First-principles data

With HSE06, we obtain for monoclinic YSeO3F in P2_1/m, no. 11 (+0.75% [100] uniaxial strain) a calculated band gap of 5.50 eV.

With r2SCAN+D4, we obtain for rhombohedral CsCaN3O6 in R3, no. 146 a static ε_r of 4.9.

With PBEsol, we obtain for HfPdZn4 in P4/mmm a volume per atom of 14.9 Å³ per atom.

With PBEsol+SOC, we obtain for tetragonal Sr2MgBN3 in P4/mmm, no. 123 a calculated band gap of 0.57 eV.

Calculations on orthorhombic BeCd4Se3Te2 in Imm2, no. 44 with r2SCAN+D4 yield a calculated band gap of 1.02 eV.

Calculations on tetragonal RbBaBi in P4/nmm, no. 129 with r2SCAN yield a volume per atom of 53.7 Å³ per atom.

With TASK, we obtain for BaPbZnO2Br2 in Cm a calculated minimum direct band gap of 4.275 eV.

With r2SCAN+rVV10, we obtain for rhombohedral ordered W0.5Mo0.5Se2 in R3m, no. 160 a formation enthalpy of -0.68 eV atom⁻¹.

With WC, we obtain for trigonal RbAu3Te2 in P-3m1, no. 164 (remark: doubtful: it relaxed to a cell whose proportions differ from the given one's by over 8%) a lowest zone-center optical phonon frequency (negative if imaginary) of 36.00 cm-1.

Calculations on trigonal Al3As3Si3Se2S in P31m, no. 157 with rVV10 yield a hole effective mass (harmonic mean over directions) of 0.310 mₑ, a shear modulus (VRH average) of 19.63 GPa, a Young's modulus (Voigt–Reuss–Hill average) of 49.42 GPa, a highest phonon frequency at q = 0 for the cell used in the calculation of 479.2 cm-1, a formation energy referenced to the P3m1 phases of AlAsSiS and AlAsSiSe of -1.814 meV per atom and a Poisson's ratio (Voigt–Reuss–Hill average) of 0.259.

Calculations on tetragonal Cs2Ca2PAs in P4mm, no. 99 with HSE06 yield a calculated band gap of 2.33 eV.

With SevenNet-l3i5 (machine-learned potential), we obtain for orthorhombic WRuCu2 in Ama2, no. 40 a shear modulus (VRH average) of 50.12 GPa, a Young's modulus (Voigt–Reuss–Hill average) of 140.2 GPa, a Poisson's ratio (Voigt–Reuss–Hill average) of 0.399, a polycrystalline longitudinal elastic wave velocity v_l of 4.844 km/s, a transverse acoustic velocity v_T in polycrystalline form of 1.988 km/s and a Debye temperature from elastic constants of 281.4 K.

With HSE06, we obtain for tetragonal Zn2SnSiN4 in I-4, no. 82 a calculated minimum direct band gap of 2.869 eV.

With r2SCAN, we obtain for orthorhombic Ru2PtAl3 in Cmmm, no. 65 a λ of 0.107 and an electron mean free path at 300 K of 40.21 nm.

Calculations on trigonal CsLaTe2O8 in P-3m1, no. 164 with MACE-MPA-0 (machine-learned potential) yield a lowest zone-center optical phonon frequency (negative if imaginary) of 10.68 cm-1.

Calculations on 1T-NbTe2 in P-3m1 (+0.75% uniaxial strain along [11-20]) with optB86b-vdW yield a volume per atom of 26.5 Å³ per atom. As measured, unstrained NbTe2 (C2/m) has a volume of 26.20 Å³/atom (diffraction).